Simulation summary

Crystal; Symmetry; Case; Functional; Remark; Result; experiment
cubic K2SiF6; Fm-3m; at 12 GPa; PET-OMAD-S (machine-learned potential); -; "average lattice thermal conductivity at 300 K 4.770 W m⁻¹ K⁻¹; directionally averaged lattice thermal conductivity at 300 K without isotope scattering 4.790 W m⁻¹ K⁻¹"; -
PbSb2O6-type SrSb2O6; P-31m; -; PET-OMat-S (machine-learned potential); -; "average lattice thermal conductivity at 300 K 8.190 W m⁻¹ K⁻¹; lattice thermal conductivity perpendicular to the c axis at 300 K 10.41 W m⁻¹ K⁻¹; κ_L,c(300 K) 3.742 W m⁻¹ K⁻¹; directionally averaged lattice thermal conductivity at 300 K without isotope scattering 8.238 W m⁻¹ K⁻¹"; -
zinc blende BP; -; +2.4% biaxial strain in the (001) plane; PET-OMat-S (machine-learned potential); -; "average lattice thermal conductivity at 300 K 328.7 W m⁻¹ K⁻¹; lattice thermal conductivity perpendicular to the c axis at 300 K 329.4 W m⁻¹ K⁻¹; κ_L,c(300 K) 327.2 W m⁻¹ K⁻¹; directionally averaged lattice thermal conductivity at 300 K without isotope scattering 363.1 W m⁻¹ K⁻¹"; "unstrained BP (F-43m): thermal conductivity 490 W/(m K) (295 K, time-domain thermoreflectance), thermal conductivity 350 W/(m K) (300 K); unstrained BP (cubic, F-43m): thermal conductivity 500 W/(m K) (298 K)"
zinc blende BAs; -; -1.5% biaxial strain in the (001) plane; PET-OMat-S (machine-learned potential); -; "average lattice thermal conductivity at 300 K 1058 W m⁻¹ K⁻¹; lattice thermal conductivity perpendicular to the c axis at 300 K 1052 W m⁻¹ K⁻¹; κ_L,c(300 K) 1071 W m⁻¹ K⁻¹; directionally averaged lattice thermal conductivity at 300 K without isotope scattering 1192 W m⁻¹ K⁻¹"; "BAs (zincblende, F-43m): thermal conductivity 1000 W/(m K) (single crystal, grown by chemical vapor transport); unstrained BAs (cubic, F-43m): thermal conductivity 1300 W/(m K); unstrained BAs (zincblende, F-43m): thermal conductivity 1200 W/(m K) (single crystal, two-step CVT growth)"
Hf2N2S; P-3m1; at 6 GPa; PBEsol; doubtful; "average lattice thermal conductivity at 300 K 17.48 W m⁻¹ K⁻¹; lattice thermal conductivity perpendicular to the c axis at 300 K 20.14 W m⁻¹ K⁻¹; directionally averaged lattice thermal conductivity at 300 K without isotope scattering 17.75 W m⁻¹ K⁻¹"; -
MgCN2; R-3m; -; PBEsol; doubtful; "average lattice thermal conductivity at 300 K 23.84 W m⁻¹ K⁻¹; κ_L,c(300 K) 27.12 W m⁻¹ K⁻¹"; -
ordered AlAs0.5P0.5; P-4m2; 2 + 2 superlattice; PET-OMat-S+D3(BJ) (machine-learned potential); -; "average lattice thermal conductivity at 300 K 40.56 W m⁻¹ K⁻¹; lattice thermal conductivity perpendicular to the c axis at 300 K 45.84 W m⁻¹ K⁻¹; κ_L,c(300 K) 30.01 W m⁻¹ K⁻¹; directionally averaged lattice thermal conductivity at 300 K without isotope scattering 40.56 W m⁻¹ K⁻¹"; -
LaOCl; P4/nmm; at 4.5 GPa; PET-MAD-S 1.6 (machine-learned potential); -; "average lattice thermal conductivity at 300 K 9.147 W m⁻¹ K⁻¹; lattice thermal conductivity perpendicular to the c axis at 300 K 11.67 W m⁻¹ K⁻¹; κ_L,c(300 K) 4.107 W m⁻¹ K⁻¹; directionally averaged lattice thermal conductivity at 300 K without isotope scattering 9.276 W m⁻¹ K⁻¹"; -
Ca2PI; R-3m; -; PET-OMat-S+D3(BJ) (machine-learned potential); -; "average lattice thermal conductivity at 300 K 3.220 W m⁻¹ K⁻¹; lattice thermal conductivity perpendicular to the c axis at 300 K 3.734 W m⁻¹ K⁻¹; κ_L,c(300 K) 2.194 W m⁻¹ K⁻¹; directionally averaged lattice thermal conductivity at 300 K without isotope scattering 3.235 W m⁻¹ K⁻¹"; -
α-quartz SiO2; P3121; at 8 GPa; PET-OMAD-S (machine-learned potential); -; "average lattice thermal conductivity at 300 K 12.52 W m⁻¹ K⁻¹; lattice thermal conductivity perpendicular to the c axis at 300 K 8.651 W m⁻¹ K⁻¹; κ_L,c(300 K) 20.25 W m⁻¹ K⁻¹; directionally averaged lattice thermal conductivity at 300 K without isotope scattering 12.56 W m⁻¹ K⁻¹"; "SiO2 (quartz, P3121) at ambient pressure: thermal conductivity 7.6 W/(m K) (293 K); SiO2 (α-quartz, P3121) at ambient pressure: thermal conductivity 6.8 W/(m K) (single crystal, in the basal plane, 273 K), thermal conductivity 10.4 W/(m K) (single crystal, along c, 300 K)"
InAl2N3; I-4m2; -1.5% biaxial strain in the (001) plane; PET-OMat-S (machine-learned potential); -; "average lattice thermal conductivity at 300 K 88.32 W m⁻¹ K⁻¹; lattice thermal conductivity perpendicular to the c axis at 300 K 108.5 W m⁻¹ K⁻¹; directionally averaged lattice thermal conductivity at 300 K without isotope scattering 88.88 W m⁻¹ K⁻¹"; -
CaBe2P2; P-3m1; -; PET-MAD-S 1.6 (machine-learned potential); -; "average lattice thermal conductivity at 300 K 23.22 W m⁻¹ K⁻¹; lattice thermal conductivity perpendicular to the c axis at 300 K 25.85 W m⁻¹ K⁻¹; κ_L,c(300 K) 17.96 W m⁻¹ K⁻¹; directionally averaged lattice thermal conductivity at 300 K without isotope scattering 23.98 W m⁻¹ K⁻¹"; -
ordered AlAs0.5Sb0.5; P-4m2; -1.2% uniaxial strain along [001]; PET-OMat-S (machine-learned potential); -; "average lattice thermal conductivity at 300 K 37.65 W m⁻¹ K⁻¹; lattice thermal conductivity perpendicular to the c axis at 300 K 39.83 W m⁻¹ K⁻¹; κ_L,c(300 K) 33.31 W m⁻¹ K⁻¹; directionally averaged lattice thermal conductivity at 300 K without isotope scattering 38.27 W m⁻¹ K⁻¹"; -
rorisite (CaFCl); P4/nmm; at 2 GPa; PET-OMAD-S+D3(BJ) (machine-learned potential); -; "average lattice thermal conductivity at 300 K 5.588 W m⁻¹ K⁻¹; lattice thermal conductivity perpendicular to the c axis at 300 K 6.431 W m⁻¹ K⁻¹; κ_L,c(300 K) 3.902 W m⁻¹ K⁻¹; directionally averaged lattice thermal conductivity at 300 K without isotope scattering 5.705 W m⁻¹ K⁻¹"; -
InAlO3; R3m; -0.5% biaxial strain in the (0001) plane; PET-OMAD-S+D3(BJ) (machine-learned potential); -; "average lattice thermal conductivity at 300 K 31.83 W m⁻¹ K⁻¹; lattice thermal conductivity perpendicular to the c axis at 300 K 34.32 W m⁻¹ K⁻¹; κ_L,c(300 K) 26.85 W m⁻¹ K⁻¹; directionally averaged lattice thermal conductivity at 300 K without isotope scattering 31.89 W m⁻¹ K⁻¹"; -
fluorite CaF2; -; -; PET-OMat-S (machine-learned potential); -; "average lattice thermal conductivity at 300 K 6.834 W m⁻¹ K⁻¹; directionally averaged lattice thermal conductivity at 300 K without isotope scattering 6.859 W m⁻¹ K⁻¹"; thermal conductivity 10 W/(m K) (cubic)